First-principles data

Formula & Symmetry & System & Method & Remark & Ionization energy [eV] & observed \\
\hline
SnSSe & Cm & sheet, 1 layer & vdW-DF & doubtful & 6.18 & - \\
O1 Se1 Zr1(100) & No. 129 & 5.5 Å film & PBEsol & - & 4.84 & - \\
Na2 O4 Sn1 Zn1(010) & No. 12 & 7.9 Å film & PBEsol & - & 4.47 & - \\
In3Al2GaS3Se3 & - & sheet & r2SCAN & doubtful & 5.91 & - \\
InGa2As3 & Imm2 & (010) surface, 18.7 Å film & PBE+D3 & - & 4.75 & - \\
chalcopyrite BeSiAs$_{2}$(110) & - & 3.8 Å film & r2SCAN & - & 5.85 & - \\
Bi1 Sb1 Se1 Te2 & No. 12 & atomically thin sheet, 1 layer & PBE+D3(BJ) & - & 5.11 & - \\
wurtzite zinc(II) oxide(10$\bar{1}$0) & - & 5.7 Å film & LDA & - & 6.15 & ionisation energy = 7.82 eV ((10-10) face) \\
S1 Se1 Ti1 & No. 160 & atomically thin sheet, 3 layers & LDA & doubtful: the smearing may have much effect on the result & 6.32 & - \\
Re1 S8 V3 & - & atomically thin sheet & rev-vdW-DF2 & - & 6.20 & - \\
Ba2 La1 Nb1 O6(010) & No. 12 & 9.1 Å film & PBEsol & - & 5.01 & - \\
Cl6 Fe1 Sc1 & No. 146 & atomically thin sheet, 2 layers & LDA & - & 7.42 & - \\